Formula; Symmetry; Case; Functional; Remark; Result; experiment
Au4Ag2Bi3; C2/m; -; DFT-PBEsol; -; formation energy per atom 0.1 eV atom⁻¹; -
IrGe; P63/mmc, hexagonal; -; DFT-PBEsol; -; formation energy per atom -0.3 eV atom⁻¹; IrGe (Pnma): formation enthalpy = -66.21 kJ/mol, or -0.3431 eV/atom (direct synthesis calorimetry)
Ga7AlN8; Cm, monoclinic; at 2 GPa; DFT (r2SCAN); -; direction-averaged hole mass m_h (harmonic mean) 0.573 m₀; -
HfAuCuIn; F-43m, cubic; on the lattice of HfPdCuIn; SevenNet-0 (machine-learned potential); -; "single-crystal elastic constant C11 168.3 GPa; single-crystal elastic constant C12 181.7 GPa; single-crystal elastic constant C44 22.01 GPa"; -
Ir3WO8; Immm, orthorhombic; -; DFT (LDA); -; total magnetic moment per atom 0.0 μB/atom; -
Fe4Co3Ni; I4/mmm; -; MACE-MPA-0 (machine-learned potential); -; bulk modulus B_0 196 GPa; -
Ba2SrS3; P-3m1; -; PET-OMAD-S (machine-learned potential); without LO-TO splitting; highest phonon wavenumber at q = 0 (without LO–TO splitting) 243 cm-1; -
Ge2Sn3C3; Pm; +1.5% uniaxial strain along [100], other dimensions held; hybrid DFT (HSE06); -; density of states within about 0.2 eV of the Fermi energy 0.024 states/eV per atom; -
TiReS4; P-3m1, trigonal; -; rev-vdW-DF2; -; cell volume per atom 18 A^3/atom; -
ScRhSnAl4; P4/mmm; +0.5% biaxial strain in the (100) plane; DFT (r2SCAN); -; "density of states within about 0.2 eV of the Fermi energy 0.299 states/eV per atom; E(ε) − E(0) 0.687 meV/atom; average in-plane normal stress (+ tensile, − compressive) 1.166 GPa"; -
cubic RbCdF3; Pm-3m; -; PBEsol+D3(BJ); -; formation energy per atom -2.4 eV atom⁻¹; -
C10H3Br2Cl2IN2; P1; at 1 GPa; r2SCAN+D3(BJ); doubtful; CBM effective mass 3.69 m₀; -
C10H4Cl2N4S4; P21/c, monoclinic; -; r2SCAN+D3(BJ); -; cell volume per atom 14 A^3/atom; volume = 14.43 Å³/atom (293 K, diffraction)
Y3CuSe6; P-1, triclinic; +3% uniaxial strain along [001], other dimensions held; HISS; -; "E(ε) − E(0) 6.693 meV/atom; applied uniaxial stress (σ > 0 for tension) 2.760 GPa"; -
PSF3 (thiophosphoryl fluoride); Pmn21, orthorhombic; -; r2SCAN+D3(BJ); -; direction-averaged hole mass m_h (harmonic mean) 1.929 m₀; -
Be2Si2P3As; C2, monoclinic; -; sX-LDA; -; CBM effective mass 0.32 m₀; -